Simulation summary

Mo3Al5 [Fmm2]; HSE06; near-Fermi-level density of states (DOS, window half-width ≈ 0.2 eV): 0.507 states/eV per atom
C1 N3 Ta2 W2 [P3m1]; SCAN; near-Fermi-level density of states (DOS, window half-width ≈ 0.2 eV): 0.238 states/eV per atom
CrB-type NbB, +3% (010) biaxial strain; HSE06; near-Fermi-level density of states (DOS, window half-width ≈ 0.2 eV): 0.199 states/eV per atom; avg. Fermi velocity vF: 6.050 10⁵ m/s; strain energy: 39.60 meV atom⁻¹; average in-plane stress (σxx + σyy)/2 (tensile > 0): 17.79 GPa
Ir1 Ni3 Ru5 [P31m]; AM05; near-Fermi-level density of states (DOS, window half-width ≈ 0.2 eV): 1.380 states/eV per atom
Ba2 S2 Se2 V1 [I4/mmm], cell parameters taken from Ba2TaS2Se2; r2SCAN; near-Fermi-level density of states (DOS, window half-width ≈ 0.2 eV): 0.561 states/eV per atom; spin polarization near EF: 94.83 %; max. atomic spin moment ms: 1.367 μ_B
Mg1 Sc1 Ta1 [I4mm], cell parameters taken from MgScZr; HSEsol; near-Fermi-level density of states (DOS, window half-width ≈ 0.2 eV): 0.668 states/eV per atom; avg. Fermi velocity vF: 3.691 10⁵ m/s
Ge2 Hf3 Si1 W3 [P-62m], cell parameters taken from Ti3W3Ge2Si; LDA; near-Fermi-level density of states (DOS, window half-width ≈ 0.2 eV): 0.828 states/eV per atom
Ba1 Mg1 Si1 [P4/nmm]; M06-SX; near-Fermi-level density of states (DOS, window half-width ≈ 0.2 eV): 0.461 states/eV per atom
Al1 Cr1 Mn1 [I4mm]; WC; near-Fermi-level density of states (DOS, window half-width ≈ 0.2 eV): 0.516 states/eV per atom; avg. Fermi velocity vF: 3.247 10⁵ m/s
L12 MnNi3, [001] axis strained uniaxially by +2%; LDA; near-Fermi-level density of states (DOS, window half-width ≈ 0.2 eV): 1.329 states/eV per atom; avg. Fermi velocity vF: 2.072 10⁵ m/s; spin polarization near EF: 27.69 %; max. atomic spin moment ms: 2.713 μ_B; strain energy: 2.638 meV atom⁻¹; uniaxial tensile stress (negative in compression): 4.131 GPa [experiment: unstrained MnNi3 (Pm-3m): ordered moment = 3.2 μB (for Mn, ordered alloy)]
PdPt5 [C2/m]; PBEsol; near-Fermi-level density of states (DOS, window half-width ≈ 0.2 eV): 1.801 states/eV per atom
In2 Rh3 Sc2 [R-3m]; N12; near-Fermi-level density of states (DOS, window half-width ≈ 0.2 eV): 0.508 states/eV per atom
Al [Cmcm]; HSE06; near-Fermi-level density of states (DOS, window half-width ≈ 0.2 eV): 0.339 states/eV per atom; avg. Fermi velocity vF: 14.71 10⁵ m/s
Al3 Au2 Sc2 Zn1 [P-4m2]; BLYP; near-Fermi-level density of states (DOS, window half-width ≈ 0.2 eV): 0.392 states/eV per atom
Cu1 Rh2 V1 [Fm-3m]; PBEsol+SOC (remark: doubtful: the average over energy may be far from the value at the Fermi level itself, and can even change the other way); near-Fermi-level density of states (DOS, window half-width ≈ 0.2 eV): 0.460 states/eV per atom
WRuIr2 [P4/mmm], on the lattice of WRuNi2; HSE06; near-Fermi-level density of states (DOS, window half-width ≈ 0.2 eV): 0.277 states/eV per atom; avg. Fermi velocity vF: 8.155 10⁵ m/s
La1 Si6 Y2 [P6/mmm]; PBEsol (remark: doubtful); near-Fermi-level density of states (DOS, window half-width ≈ 0.2 eV): 0.537 states/eV per atom
Ca1 Ga3 Mg1 [I-4m2], cell parameters taken from CaZnGa3; LDA; near-Fermi-level density of states (DOS, window half-width ≈ 0.2 eV): 0.217 states/eV per atom
C38-type MnAlGe, [001] axis strained uniaxially by +1%; WC; near-Fermi-level density of states (DOS, window half-width ≈ 0.2 eV): 0.429 states/eV per atom; spin polarization near EF: 2.37 %; max. atomic spin moment ms: 2.108 μ_B [experiment: unstrained MnAlGe (P4/nmm): ordered moment = 1.4 μB (powder, for Mn, neutron diffraction)]
HfZrGe2 [R-3m]; BEEF-vdW; near-Fermi-level density of states (DOS, window half-width ≈ 0.2 eV): 0.257 states/eV per atom; avg. Fermi velocity vF: 4.800 10⁵ m/s
PtCu2Al [Pmm2]; PBEsol; near-Fermi-level density of states (DOS, window half-width ≈ 0.2 eV): 0.335 states/eV per atom; avg. Fermi velocity vF: 7.104 10⁵ m/s; polycrystalline shear modulus in the Voigt-Reuss-Hill approximation: 63.76 GPa; Young's modulus (Voigt–Reuss–Hill average): 171.0 GPa; direction-averaged ωp: 6.452 eV; direction-averaged ρλ: 9.758 10⁻¹⁶ Ω m²
FeNiZn2 [P4/mmm]; BLYP; near-Fermi-level density of states (DOS, window half-width ≈ 0.2 eV): 0.573 states/eV per atom; avg. Fermi velocity vF: 4.032 10⁵ m/s; spin polarization near EF: -40.98 %; max. atomic spin moment ms: 2.409 μ_B
Zr4PdZn [P4/mmm]; PBEsol; near-Fermi-level density of states (DOS, window half-width ≈ 0.2 eV): 0.676 states/eV per atom; polycrystalline shear modulus in the Voigt-Reuss-Hill approximation: 47.71 GPa; Young's modulus (Voigt–Reuss–Hill average): 126.4 GPa; elastic constant C11: 184.8 GPa; elastic constant C12: 83.88 GPa; elastic constant C13: 104.2 GPa
Al2 Ir1 Y1 [Cmcm]; TM; near-Fermi-level density of states (DOS, window half-width ≈ 0.2 eV): 0.634 states/eV per atom